Calculated properties

At the r²SCAN level, the Hf-Mn-Bi compound Hf$_6$MnBi$_2$ (P$\bar{6}$2m, No. 189) shows a computed VBM–CBM gap of 0.00 eV. At the r²SCAN+U level, α-copper pyrovanadate shows a computed VBM–CBM gap of 1.40 eV. As measured, Cu2V2O7 (Fdd2) has a band gap of 2.13 eV (powder, diffuse reflectance). At the r²SCAN level, scandium gallium boride (Sc$_2$GaB$_2$) (Pmm2, No. 25) shows a computed VBM–CBM gap of 0.00 eV. According to HSE, gallium(III) telluride (Ga$_2$Te$_3$) (Imm2, No. 44) has a computed VBM–CBM gap of 0.95 eV. Experimentally, Ga2Te3 (sphalerite, F-43m) has a band gap of 1.35 eV (298 K). According to HSE, CoAl(B$_3$O$_7$)(OH) (Pna2$_1$, No. 33) has a computed VBM–CBM gap of 3.70 eV. According to r²SCAN+rVV10, magnesium indium telluride (Mg$_2$In$_2$Te$_5$) (P6$_3$/mmc, No. 194) (spin polarization neglected) has a computed VBM–CBM gap of 0.85 eV. At the HSE level, CrWO4 (I41md) shows a computed VBM–CBM gap of 1.21 eV. According to r²SCAN+rVV10, lanthanum silver magnesium selenide (LaAgMgSe$_3$) (P6$_3$/mmc, No. 194) has a computed VBM–CBM gap of 0.58 eV. According to HSE, Ba8Mn8O21 (C2) has a computed VBM–CBM gap of 2.64 eV. At the r²SCAN level, zinc beryllium oxide (Zn$_2$BeO$_3$) (Cc, No. 9) shows a computed VBM–CBM gap of 2.43 eV. According to r²SCAN, nickel gallium oxide (NiGa$_3$O$_3$) (P6$_3$/m, No. 176) has a computed VBM–CBM gap of 0.06 eV. According to GW (G₀W₀@HSE06), Rb2Pt3TiI6Cl6 (P-1, triclinic) (start: HSE06) has a computed VBM–CBM gap of 2.48 eV. At the HSE level, copper thorium oxide (Cu$_2$ThO$_4$) (I4$_1$/a, No. 88) shows a computed VBM–CBM gap of 3.40 eV. At the r²SCAN level, scandium molybdenum oxide (Sc$_2$MoO$_6$) (P2$_1$/c, No. 14) shows a computed VBM–CBM gap of 2.96 eV. At the r²SCAN+U level, Cs4Li2Cu4CoAlF24 (P2/m) shows a computed VBM–CBM gap of 1.60 eV. At the HSE level, vanadium dioxide (VO$_2$) (Fd$\bar{3}$m, No. 227) shows a computed VBM–CBM gap of 1.24 eV. In the lab, VO2 (phase not stated) shows a band gap of 0.6 eV (approximate value).